Calculated properties

monoclinic KAgPS₃ (C2/m, monoclinic) was studied in r2SCAN+rVV10, where its volume equals 23.6 A^3/atom.
orthorhombic Sr₂Cu₃ (Cmcm, orthorhombic) was studied in r²SCAN, where its volume equals 24.7 A^3/atom.
Within r²SCAN, hexagonal ScVB₄ (P6/mmm, hexagonal) is found to have a volume of 8.8 A^3/atom.
tetragonal NbSe₄ (P4/mcc, tetragonal) was studied in r2SCAN+rVV10, where its volume equals 22.4 A^3/atom.
Within r2SCAN+rVV10, LaGaSn (Cmcm) (no spin) is found to have a volume of 25.8 A^3/atom.
Within r2SCAN+rVV10, trigonal Mg₂CdTeSe₂ (P3m1, trigonal) is found to have a volume of 29.1 A^3/atom.
Within r²SCAN, Cu4O(AsO4)2 (P-1) is found to have a volume of 12.1 A^3/atom. In experiments on it, the volume is 12.00 Å³/atom (diffraction).
Within r2SCAN+rVV10, Al2SnO5 (C2/c) is found to have a volume of 9.9 A^3/atom.
orthorhombic LuNiIr (Imma, orthorhombic) was studied in r²SCAN, where its volume equals 15.8 A^3/atom.
Within r²SCAN, orthorhombic Y₅Si₂As₂ (Cmce, orthorhombic) is found to have a volume of 23.6 A^3/atom.
Within r²SCAN, NaGe2N3 (Cmc21) is found to have a volume of 12.2 A^3/atom.
TiRh2Sn2 (P-3m1) was studied in r²SCAN, where its volume equals 18.3 A^3/atom.